Computed values

HSE06 hybrid DFT run on RbCuSe (Pmma) finished: calculated band gap = 2.4 eV
DD-RSH-CAM with spin-orbit coupling run on Cs2TeI6 (Fm-3m) finished: calculated band gap = 2.1 eV; vs observed: optical gap = 1.59 eV (UV-vis reflectance)
HSE06 hybrid DFT run on tetragonal Na₂GaH₅ (I4̄2d, tetragonal) finished: calculated band gap = 4.6 eV
r2SCAN meta-GGA run on hexagonal RbLa₂Pt₃As₃ (P6̄m2, hexagonal) finished: calculated band gap = 0.0 eV
r2SCAN meta-GGA run on tetragonal Na₂BaP₄O₁₂ (P4/nbm, tetragonal) finished: calculated band gap = 6.2 eV
r2SCAN meta-GGA run on trigonal Mg₂SnF₆ (P3̄1m, trigonal) finished: calculated band gap = 4.6 eV
HSE06 hybrid DFT run on tetragonal K₂TeBr₄ (P4/mmm, tetragonal) finished: calculated band gap = 1.8 eV
PBE0 run on monoclinic Ca₄Zr₃Sb₂F₃₀ (C2/m, monoclinic) finished: calculated band gap = 7.9 eV
r2SCAN+rVV10 run on Zr4Sb5 (P63/mcm) finished: calculated band gap = 0.0 eV
DD-r2SCANH with spin-orbit coupling run on antifluorite dilithium telluride finished: calculated band gap = 3.7 eV
HSE06 hybrid DFT run on tetragonal NaGaS₂ (I4̄2d, tetragonal) finished: calculated band gap = 3.8 eV
r2SCAN meta-GGA run on hexagonal MgAu₂Ga (P6₃/mmc, hexagonal) finished: calculated band gap = 0.0 eV
DD-RSH-CAM with spin-orbit coupling run on elpasolite Rb₂NaAlF₆ (Fm3̄m, cubic) finished: calculated band gap = 14.0 eV
HSE06 hybrid DFT run on monoclinic tin hexathiohypodiphosphate (C2/c, monoclinic) finished: calculated band gap = 2.9 eV
HSE06 hybrid DFT run on half-Heusler lithium magnesium nitride finished: calculated band gap = 3.5 eV; vs observed: LiMgN (alloy, Fm-3m): band gap = 3.3 eV
r2SCAN+rVV10 run on cubic HeAlF₃ (Fd3̄m, cubic) finished: calculated band gap = 9.9 eV
HSE06 hybrid DFT run on Pb2ScNbO6 (R3) finished: calculated band gap = 3.8 eV; vs observed: Pb2ScNbO6 (alloy, Pm-3m): band gap = 3.2 eV (optical absorption edge)
r2SCAN meta-GGA run on cubic Ti₂H (Pn3̄m, cubic) finished: calculated band gap = 0.0 eV
HSE06 hybrid DFT run on trigonal Ca₂ThS₃ (P3̄m1, trigonal) finished: calculated band gap = 0.0 eV
HSE06 hybrid DFT run on monoclinic caesium metaphosphate (P2₁/c, monoclinic) finished: calculated band gap = 7.3 eV
DFT (PBE) run on GdPt5 (P6/mmm) finished: calculated band gap = 0.0 eV
HSE06 hybrid DFT run on triclinic K₃Hg₂Sc₃O₈ (P1̄, triclinic) finished: calculated band gap = 3.7 eV
HSE06 hybrid DFT run on ZnGe2P2 (P1) finished: calculated band gap = 1.5 eV
DFT (PBE) run on hexagonal LaMgAs (P6₃/mmc, hexagonal) finished: calculated band gap = 0.0 eV
r2SCAN meta-GGA run on cubic Sc₆Co₁₆Si₇ (Fm3̄m, cubic) finished: calculated band gap = 0.0 eV
r2SCAN meta-GGA run on orthorhombic BaGdLuO₄ (Cmcm, orthorhombic) finished: calculated band gap = 3.5 eV
r2SCAN+D3 run on monoclinic Al₂SbAsTe₆ (Pm, monoclinic) finished: calculated band gap = 0.7 eV
r2SCAN+U run on double perovskite Sr₂NiIrO₆ (P2₁/c, monoclinic) finished: calculated band gap = 0.9 eV
DFT (PBE) run on tetragonal CsLiS (P4/nmm, tetragonal) finished: calculated band gap = 2.6 eV
HSE06 hybrid DFT run on hexagonal copper monochloride (P6₃, hexagonal) finished: calculated band gap = 3.3 eV; vs observed: CuCl (zincblende, F-43m): band gap = 3.43 eV (direct, Gamma6-Gamma7)
DFT (PBEsol) run on monoclinic LiZn₂BO₄ (Pc, monoclinic) finished: calculated band gap = 2.8 eV
HSE06 hybrid DFT run on Zr2SnO2Se4 (P-3m1) finished: calculated band gap = 1.3 eV